First-principles data

HSE06 predicts that Pd substituting for Si in akimotoite (MgSiO3) (R-3) (1 in 14) has a substitutional energy of 7.8 eV.

rev-vdW-DF2 predicts that Ru3CuAl6 (C2) has a DOS within ~0.4 eV of E_F of 0.344 states/eV per atom.

DD-RSH-CAM gives ZrTiGe2O8 (Cm) a theoretical maximum gap around the Fermi energy of 5.985 eV and a theoretical occupied-unoccupied gap of 5.985 eV.

GAM predicts that a substitutional Ir impurity at the Si site in spinel Mg2SiO4 (sublattice concentration 1/4) has a total magnetic moment per cell of 0.999 Bohr magnetons and a largest local spin magnetic moment μ_spin of 0.646 Bohr magnetons.

MACE-MPA-0 (machine-learned potential) predicts that the (11-20) surface plane of Hf2NbMoC4 (R3m) (slab thickness = 8.0 Å) has a surface energy per unit area of 2.7 J/m^2.

rVV10 predicts that a nanosheet of InSe2 (C2/m) (number of layers: 2) has an E_vac − E_CBM of 5.5 eV.

HSEsol+SOC predicts that the (100) surface of SrB2C2 (P4/mbm) (13.5 Å film) has an ionization potential (IP) of 4.4 eV.

PET-OMat-S (machine-learned potential) gives BaCa2Sn (Cmcm) a formation energy of -0.5 eV/atom.

r2SCAN gives Ge4SeTe3 (Pm) an optical reflectance for 589 nm light of 68.01 %, a real refractive index (589 nm) of 4.089, an extinction coefficient κ (λ = 589 nm) of 5.024, a real refractive index (193 nm) of 1.418 and an extinction coefficient κ (λ = 193 nm) of 2.041.

r2SCAN gives the neutral Ga vacancy (site 1 of 6) in Ga6PAs4Sb (Cm) (supercell size: 36 atoms, reference: pure elements) a defect formation energy of 2.8 eV.

r²SCAN+rVV10 gives the (11-20) surface plane of GaAl3P2As2 (P3m1) (slab thickness = 9.8 Å) a theoretical VBM–CBM gap of 1.9 eV.

optPBE-vdW predicts that Be3ZnTe4 (P-43m) has a compression modulus of 52 GPa.

PET-OMat-S (machine-learned potential) predicts that the (110) surface of WCr8 (I4/mmm) (18.2 Å film) has a surface energy per unit area of 3.2 J/m^2.

HSE06 predicts that tetragonal zircon BiVO4 has an atomic volume of 14 Å³ per atom. In the lab, it shows a volume of 14.63 Å³/atom (diffraction).

N12 gives a neutral F interstitial in rock-salt InN (Fm-3m) (32-atom cell, from the pure elements) (remark: doubtful: it includes the strain energy of another functional's geometry) a defect formation energy of 0.9 eV.

HSE06 gives the neutral Ni vacancy in TaNi3 (Pm-3n) (32-atom host supercell) a DOS within ~0.4 eV of E_F of 0.504 states/eV per atom.

HSE06 gives CdZr3 (Fmmm) a DOS within ~0.4 eV of E_F of 0.724 states/eV per atom.

PBEsol+DMFT gives Hf3Ti3In2 (Pmm2) a largest long-lived d-shell local moment in the paramagnetic state of 0.254 Bohr magnetons, a largest instantaneous d-shell magnetic moment of 1.673 Bohr magnetons and a quasi-particle mass in units of the bare band mass of 1.186.

r2SCAN gives a substitutional Ti impurity at the Ga site in GaN (sublattice concentration 1/24) (remark: doubtful: the run may have ended in a false, metastable or unconverged electronic or spin state) a substitutional energy of -0.5 eV.

LDA gives neutral antisite In on the Mg sublattice in MgInBr3 (Pnma) (40-atom host supercell) a theoretical maximum gap around the Fermi energy of 0.868 eV and a theoretical occupied-unoccupied gap of 0.000 eV.

WC gives the neutral Nb vacancy in Ba2AlNbO6 (P4/mmm) (supercell size: 40 atoms, reference: pure elements) (remark: doubtful: it includes the strain energy of another functional's geometry) a defect formation energy of 14.6 eV.

PET-MAD-S 1.6 (machine-learned potential) predicts that BaMg3La2 (P4/mmm) has a compression modulus of 25 GPa.

HSE06 gives ScZnIn (P63mc) a DOS within ~0.2 eV of E_F of 0.167 states/eV per atom.

PBEsol predicts that neutral O in an interstitial position in MgCdSSe (Cm) (supercell size: 36 atoms, reference: pure elements) has a defect formation energy of -0.9 eV.

r2SCAN predicts that Cd3Hg2S2Te3 (Cm) has a formation energy of -0.4 eV/atom.

r2SCAN gives Hf substituting for Ti in Ti2Co3Si (P63/mmc) (1 in 12) a DOS within ~0.4 eV of E_F of 0.939 states/eV per atom.

r2SCAN gives a substitutional Ru impurity at the Al site in 2H-CuAlO2 (5.56% Ru-doped) a total magnetic moment per cell of 1 Bohr magnetons and a largest local spin magnetic moment μ_spin of 0.690 Bohr magnetons.

HSE06 gives Cs4Li4Se3S (Cm) an average bond length from Se to its 2 closest atoms of 2.335 angstrom and an average bond length from S to its 2 closest atoms of 2.215 angstrom.

HSEsol gives the (100) surface plane of InMnF3 (Ama2) (slab thickness = 4.1 Å) (remark: not the ground state) an ionization potential (IP) of 6.5 eV.

PBEsol+DMFT gives FeCd6 (Cmcm) a largest long-lived d-shell local moment in the paramagnetic state of 1.912 Bohr magnetons, a largest instantaneous d-shell magnetic moment of 2.279 Bohr magnetons and a quasi-particle mass in units of the bare band mass of 4.707.

r2SCAN predicts that hexagonal WSi2 (P6222) has an elastic stiffness coefficient c44 of 155.4 GPa, a VRH Poisson's ratio of 0.218, a longitudinal acoustic velocity (polycrystalline average) of 6.782 km s⁻¹, a transverse elastic wave velocity in the polycrystal of 4.073 km s⁻¹ and a Θ_D (elastic) of 565.4 K. Experimentally, WSi2 (I4/mmm) has a Poisson's ratio of 0.14 and a Debye temperature of 715 K.

vdW-DF2 gives the neutral Sr vacancy in SrPdZnGa2 (I-4m2) (supercell size: 25 atoms, reference: pure elements) (remark: doubtful: it includes the strain energy of another functional's geometry) a defect formation energy of 2.1 eV.